Compound	Symmetry	Case	Method	Remark	Volume [Å³/atom]	experiment
BeCuGaSe3 (beryllium copper gallium selenide)	#8	-	r2SCAN meta-GGA	-	20.2	-
Ti2NbGa intermetallic	#225	-	r2SCAN meta-GGA	-	16.3	-
Sr2SnO4 (strontium tin oxide)	#64	-	SCAN+rVV10	-	14.8	-
SrPd2Al3	P6/mmm	-	AM05	-	18.5	-
RbCa2Cl5	Immm	at 1.5 GPa	r2SCAN meta-GGA	-	25.9	-
Co2 Ir2 Sb4 Se3 Te1	#1	-	HSE06 hybrid DFT	-	19.4	-
W2PtPd3 intermetallic	#25	-	HISS	-	14.7	-
NaY2AgSe4	P2/m	at 1 GPa	PET-OMAD-S+D3(BJ) (machine-learned potential)	-	22.4	-
BaMgAg2V2O8	P-3	-	DFT-LDA	-	12.8	-
CoCuIn3 intermetallic	#156	-	DFT (PBEsol)	-	17.8	-
SnSe2	I4/mcm	-	DFT (PBEsol)	-	24.7	SnSe2 (P-3m1): volume = 25.74 Å³/atom (diffraction)
Sr2CaS3 (strontium calcium sulfide)	#164	-	PET-OMAD-S (machine-learned potential)	-	25.1	-
InGa3AsSb3	P3m1	-	PET-MAD-S 1.6 (machine-learned potential)	-	28.9	-
Ca4Pd4ZnCd intermetallic	#12	-	DFT (PBEsol)	-	21.4	-
As5 Sb1 Y3 Zr3	#8	-	DFT (PBEsol)	-	22.2	-
Mg1 O3 Si1	#155	at 2 GPa	DFT (PBEsol)	-	8.6	Mg1 O3 Si1 (Pbca) at ambient pressure: volume = 10.41 Å³/atom (diffraction)
ZnHgS2 (zinc mercury sulfide)	#31	-	Stillinger-Weber (force field)	-	24.6	-
monoclinic Cu2SiS3	-	[001] axis strained uniaxially by +3.6%	DFT (PBEsol)	-	17.3	-
YSc2InN4	I-4m2	-2.4% biaxial strain in the (001) plane	MACE-MPA-0 (machine-learned potential)	-	12.3	-
AlCu3 intermetallic	#123	-	DFT (PBEsol)	-	12.0	-
Hg1 Mg4 S2 Se3	#160	-	r²SCAN+rVV10	-	25.2	-
VAu intermetallic	#129	-	DFT (PBEsol)	-	15.0	-
Ta3Cd intermetallic	#65	-	r2SCAN meta-GGA	-	18.5	-
Ba2AlTaO6 (barium aluminum tantalum oxide)	#225	at 2 GPa	SevenNet-0 (machine-learned potential)	-	12.9	-
La4AlGa3 intermetallic	#8	+2% (001) biaxial strain	HSE06 hybrid DFT	-	29.4	-
Cd1 Hg4 S3 Se2	#107	-	r2SCAN meta-GGA	-	22.0	-
Sr2MnWO6	I4/m	-	HSE06 hybrid DFT	not the ground state	12.9	Sr2MnWO6 (P21/c): volume = 12.92 Å³/atom (diffraction)
KCuC2 (potassium copper carbide)	#12	-	r²SCAN+D4	-	21.9	KCuC2 (P42/mmc): volume = 22.92 Å³/atom (diffraction)
AlB2-type TaB2	#191	-	DFT (PBEsol)	-	9.0	volume = 8.81 Å³/atom (diffraction)
KTl2AlF6	Fm-3m	-	WC	-	16.1	-
Ti2CuAg3	P-6m2	+0.75% biaxial strain in the (11-20) plane	r2SCAN meta-GGA	-	16.1	-
Br6 In1 Na2 Sb1	#146	-	DFT-LDA	-	29.7	-